1. Al₃PAs₂ in I4̄m2: PBE a-axis length 4.002 Å, length of lattice vector c 16.98 Å, calculated density 3.197 g cm⁻³, average nearest-neighbour interatomic distance 2.441 Å
2. AlTaO4 in Cmmm, at 15 GPa: PBEsol a-axis length 6.274 Å, unit-cell parameter b 6.339 Å, length of lattice vector c 2.948 Å, calculated density 7.704 g cm⁻³, average nearest-neighbour interatomic distance 1.891 Å, avg. NN distance at the Al site (6 neighbors) 1.890 Å; vs measured: AlTaO4 (alumotantite, Pbcn) at ambient pressure: density 7.47 g/cm³
3. NbSn₃O₈ in R3̄m, at a pressure of 2.5 GPa: PBEsol a-axis length 3.534 Å, length of lattice vector c 35.90 Å, calculated density 7.404 g cm⁻³, average nearest-neighbour interatomic distance 2.146 Å, avg. NN distance at the Sn site (8 neighbors) 2.214 Å
4. Mg₁₀TlIn in C2, (001)-plane biaxial strain: -2.4%: r2SCAN a-axis length 10.57 Å, unit-cell parameter b 5.374 Å, length of lattice vector c 9.686 Å, calculated density 3.552 g cm⁻³, average nearest-neighbour interatomic distance 3.090 Å, shortest In–X distance (X in the first shell) 3.091 Å
5. ordered CdSi₀.₅Ge₀.₅As₂ in I4̄: r2SCAN a-axis length 5.953 Å, length of lattice vector c 11.13 Å, calculated density 5.266 g cm⁻³, average nearest-neighbour interatomic distance 2.447 Å
6. In4B4As3Sb5 in Pmm2: r2SCAN a-axis length 3.967 Å, unit-cell parameter b 3.984 Å, length of lattice vector c 24.12 Å, calculated density 5.820 g cm⁻³, average nearest-neighbour interatomic distance 2.394 Å, shortest Sb–X distance (X in the first shell) 2.345 Å
7. Sb₂Se in Cmce, at a pressure of 6 GPa: PBEsol a-axis length 3.856 Å, unit-cell parameter b 13.43 Å, length of lattice vector c 10.98 Å, calculated density 7.532 g cm⁻³, average nearest-neighbour interatomic distance 2.746 Å, avg. NN distance at the Se site (5 neighbors) 2.876 Å
8. Sc₃RuC₄ in Immm, (001)-plane biaxial strain: -3%: PBEsol a-axis length 3.184 Å, unit-cell parameter b 4.331 Å, length of lattice vector c 12.49 Å, calculated density 5.476 g cm⁻³, average nearest-neighbour interatomic distance 1.848 Å, shortest C–X distance (X in the first shell) 1.412 Å; vs measured: Sc3RuC4 (Immm): a = 3.311, b = 4.489, c = 12.385 Å (293 K, diffraction, on the paper's own axes)
9. ordered InSe₀.₁₂₅S₀.₁₂₅Te₀.₇₅ in Cmm2, at a pressure of 1.5 GPa: PBE a-axis length 7.040 Å, unit-cell parameter b 11.76 Å, length of lattice vector c 11.76 Å, calculated density 6.122 g cm⁻³, average nearest-neighbour interatomic distance 2.908 Å, shortest In–X distance (X in the first shell) 2.519 Å
10. NdMnSi₃ in P6₃/mmc: PBE a-axis length 5.904 Å, length of lattice vector c 5.536 Å
11. PdPBr in P212121: PBE a-axis length 5.774 Å, unit-cell parameter b 6.728 Å, length of lattice vector c 6.749 Å, calculated density 5.505 g cm⁻³, average nearest-neighbour interatomic distance 2.330 Å, shortest Pd–X distance (X in the first shell) 2.320 Å
12. hexagonal perovskite RbNiCl₃: PBE a-axis length 7.111 Å, length of lattice vector c 5.977 Å, calculated density 3.178 g cm⁻³, average nearest-neighbour interatomic distance 2.643 Å, shortest Ni–X distance (X in the first shell) 2.414 Å, longest Ni–neighbour distance in the first coordination sphere 2.414 Å; vs measured: a = 6.93, c = 5.89 Å (20 K, indexing of a neutron Laue pattern)
13. ordered Mg₀.₅Cd₀.₅Cu₂SiSe₄ in Pm, (001)-plane biaxial strain: -2%: PBEsol a-axis length 6.373 Å, unit-cell parameter b 7.797 Å, length of lattice vector c 6.888 Å, calculated density 5.234 g cm⁻³, average nearest-neighbour interatomic distance 2.348 Å, shortest Cd–X distance (X in the first shell) 2.605 Å
14. Sr₂VNbO₆ in P4/mmm, (001)-plane biaxial strain: -2.25%: PBE a-axis length 5.502 Å, length of lattice vector c 4.038 Å, calculated density 5.637 g cm⁻³, average nearest-neighbour interatomic distance 2.116 Å, shortest V–X distance (X in the first shell) 1.932 Å, longest V–neighbour distance in the first coordination sphere 2.019 Å
15. ordered Zr₀.₂₅Hf₀.₅Ti₀.₂₅S₂ in C222, under uniaxial strain of +2% in the [001] direction: PBE a-axis length 6.997 Å, unit-cell parameter b 11.06 Å, length of lattice vector c 7.225 Å, calculated density 4.472 g cm⁻³, average nearest-neighbour interatomic distance 2.481 Å, shortest Hf–X distance (X in the first shell) 2.521 Å
16. kesterite Cu₂ZnSnS₄: PBE a-axis length 5.475 Å, length of lattice vector c 10.94 Å, calculated density 4.449 g cm⁻³, average nearest-neighbour interatomic distance 2.348 Å; vs measured: a = 5.424, c = 10.861 Å (kesterite), density 4.56 g/cm³ (kesterite)
17. SrCaRuO₄ in I4mm: PBEsol a-axis length 3.802 Å, length of lattice vector c 12.38 Å, calculated density 5.431 g cm⁻³, average nearest-neighbour interatomic distance 2.058 Å
18. Zr₃V₂N₅ in R3̄m, at a pressure of 15 GPa: PBEsol a-axis length 3.066 Å, length of lattice vector c 36.74 Å, calculated density 7.421 g cm⁻³, average nearest-neighbour interatomic distance 2.126 Å, avg. NN distance at the Zr site (6 neighbors) 2.205 Å
19. Cr₂S₃O₉ in P6₃/m: PBE+U a-axis length 7.856 Å, length of lattice vector c 7.344 Å
20. Fe5CuSe6 in R-3, +0.5% biaxial strain in the (0001) plane: PBE a-axis length 6.634 Å, length of lattice vector c 15.31 Å, calculated density 6.968 g cm⁻³, average nearest-neighbour interatomic distance 2.469 Å, shortest Fe–X distance (X in the first shell) 2.411 Å, longest Fe–neighbour distance in the first coordination sphere 2.634 Å
21. orthorhombic GeS, (100)-plane biaxial strain: -2.4%: rev-vdW-DF2 a-axis length 10.65 Å, unit-cell parameter b 3.596 Å, length of lattice vector c 4.175 Å, calculated density 4.348 g cm⁻³, average nearest-neighbour interatomic distance 2.443 Å, shortest Ge–X distance (X in the first shell) 2.443 Å; vs measured: GeS (Pnma): a = 10.44, b = 3.65, c = 4.3 Å (diffraction, on the paper's own axes); unstrained GeS (orthorhombic, Pnma): density 4.24 g/cm³
22. V₃Fe₂PbO₈ in Ama2: PBE+U a-axis length 6.813 Å, unit-cell parameter b 10.73 Å, length of lattice vector c 11.83 Å
23. Pb₂HfTaO₆ in P4/mmm, (001)-plane biaxial strain: +1%: PBEsol a-axis length 4.120 Å, length of lattice vector c 8.099 Å, calculated density 10.51 g cm⁻³, average nearest-neighbour interatomic distance 2.196 Å, shortest O–X distance (X in the first shell) 1.977 Å, longest O–neighbour distance in the first coordination sphere 2.073 Å
24. YCo5 in P6/mmm, +0.75% biaxial strain in the (0001) plane: PBEsol a-axis length 4.875 Å, length of lattice vector c 3.874 Å, calculated density 7.990 g cm⁻³, average nearest-neighbour interatomic distance 2.464 Å, shortest Y–X distance (X in the first shell) 2.814 Å, longest Y–neighbour distance in the first coordination sphere 3.113 Å; vs measured: unstrained YCo5 (CaCu5 type, P6/mmm): density 7.618 g/cm³ (X-ray density); unstrained YCo5 (P6/mmm): a = 4.935, c = 3.964 Å
25. TiHfCN in R-3m, +2% uniaxial strain along [11-20]: PBEsol a-axis length 3.136 Å, length of lattice vector c 30.30 Å, calculated density 9.630 g cm⁻³, average nearest-neighbour interatomic distance 2.177 Å, shortest C–X distance (X in the first shell) 2.177 Å, longest C–neighbour distance in the first coordination sphere 2.239 Å
26. ordered MgSe₀.₂₅Te₀.₇₅ in P4̄m2: PBEsol a-axis length 4.478 Å, length of lattice vector c 12.54 Å, calculated density 3.692 g cm⁻³, average nearest-neighbour interatomic distance 2.714 Å
27. Na₂LiCo₃O₆ in C2/m, (001)-plane biaxial strain: -1.5%: PBE a-axis length 12.94 Å, unit-cell parameter b 2.862 Å, length of lattice vector c 6.130 Å, calculated density 4.961 g cm⁻³, average nearest-neighbour interatomic distance 1.997 Å, shortest O–X distance (X in the first shell) 1.922 Å
28. rock-salt LaO in Fm3̄m: PBEsol a-axis length 5.099 Å, calculated density 7.759 g cm⁻³, average nearest-neighbour interatomic distance 2.550 Å; vs measured: a = 5.144 Å (powder)
29. MgCo₆Ge₃Si₃ in P6̄m2, (0001)-plane biaxial strain: +1.2%: PBE a-axis length 5.054 Å, length of lattice vector c 7.498 Å, calculated density 6.807 g cm⁻³, average nearest-neighbour interatomic distance 2.380 Å, shortest Ge–X distance (X in the first shell) 2.412 Å, longest Ge–neighbour distance in the first coordination sphere 2.621 Å
30. ordered VW₀.₅Mo₀.₅S₄ in Pmm2, (010)-plane biaxial strain: +1.5%: PBE+D3(BJ) a-axis length 3.191 Å, unit-cell parameter b 11.70 Å, length of lattice vector c 5.533 Å, calculated density 5.128 g cm⁻³, average nearest-neighbour interatomic distance 2.364 Å, shortest Mo–X distance (X in the first shell) 2.393 Å
31. RbAlH₄ in I4̄m2: PBEsol a-axis length 6.892 Å, length of lattice vector c 4.160 Å, calculated density 1.957 g cm⁻³, average nearest-neighbour interatomic distance 1.842 Å
32. Ga₂S₂Te in I4₁md, (001)-plane biaxial strain: -2.4%: PBEsol a-axis length 6.908 Å, length of lattice vector c 10.29 Å, calculated density 4.480 g cm⁻³, average nearest-neighbour interatomic distance 2.357 Å, shortest Ga–X distance (X in the first shell) 2.309 Å, longest Ga–neighbour distance in the first coordination sphere 2.548 Å